Calculations on sinoite (Si$_2$ON$_2$) with BLYP yield a volume per atom of 12.4 Å³/atom. In the lab, Si2ON2 (Cmc21) shows a volume of 11.81 Å³/atom (diffraction).
Calculations on hcp Ho with LDA yield a volume per atom of 27.9 Å³/atom. Experimentally, it has a volume of 31.12 Å³/atom (diffraction).
Calculations on Na3VB6O13 (P212121) with HSEsol yield a calculated lowest direct bandgap of 5.38 eV.
Calculations on 1T-TiSe$_2$ with HSE06 yield a volume per atom of 24.4 Å³/atom. Experimentally, TiSe2 (P-3m1) has a volume of 21.60 Å³/atom (diffraction).
Calculations on Mn$_3$Al$_2$Si$_3$O$_{12}$ (Ia$\bar{3}$d, cubic) with MS2 yield a volume per atom of 9.8 Å³/atom. Experimentally, it has a volume of 9.77 Å³/atom (103 K, diffraction).
Calculations on beta-Nb$_3$Br$_8$ with RPBE (remark: it relaxed far from the starting structure; the highest of several in any direction) yield a zone-center LO phonon frequency of 286 cm⁻¹.
With revPBE, we obtain for Ag$_6$Mo$_{10}$O$_{33}$ (P$\bar{1}$, triclinic) (remark: it relaxed far from the starting structure) a unit cell dimension a of 7.719 Å, a unit-cell parameter b of 9.309 Å, a cell parameter along the c axis of 14.088 Å, an α of 82.26 deg, a ∠(a, c) of 88.28 deg and a unit cell angle ∠(a, b) of 85.23 deg.
Calculations on BaHo2CuO5 (Pnma) with r²SCAN+D3 yield a volume per atom of 13.3 Å³/atom. In experiments on it, the volume is 13.67 Å³/atom (diffraction).
With PBEsol, we obtain for CsCl-type CsAu a ΔH$_f$ of -0.17 eV atom⁻¹.
Calculations on rocksalt LiI (on the r2SCAN+rVV10 structure) with r²SCAN+rVV10 with independent particles and G0W0's gap yield an ε$_∞$ of 3.72. Experimentally, it has an electronic permittivity of 3.8.
With PBE+D3, we obtain for rocksalt BaSe (Fm$\bar{3}$m, cubic) an ε$_∞$ of 5.33. As measured, it has an electronic permittivity of 4.97 (rock-salt).
Calculations on TlHgCl$_3$ (Pnma, orthorhombic) with r²SCAN+D4 yield a calculated lowest direct bandgap of 3.01 eV. Experiment gives it a band gap of 2.74 eV (single crystal, 292 K, optical absorption edge).
With LDA, we obtain for PbTaSe$_2$ (P$\bar{6}$m2, hexagonal) a ΔH$_f$ of -0.70 eV atom⁻¹.
With PBE, we obtain for NdB$_6$ (Pm$\bar{3}$m, cubic) a bulk elastic modulus of 175 GPa. As measured, NdB6 (Pm-3m) has a bulk modulus of 205 GPa (200 K, from elastic constants).
With LDA, we obtain for alpha-WB a unit cell dimension a of 3.101 Å and a cell parameter along the c axis of 16.772 Å. When WB (I41/amd) is measured, a = 3.1, c = 17 Å (tetragonal).
Calculations on IrO2 (P42/mnm) with revTPSS yield a volume per atom of 10.7 Å³/atom. In experiments on IrO2 (P42/mnm), the volume is 10.68 Å³/atom (diffraction).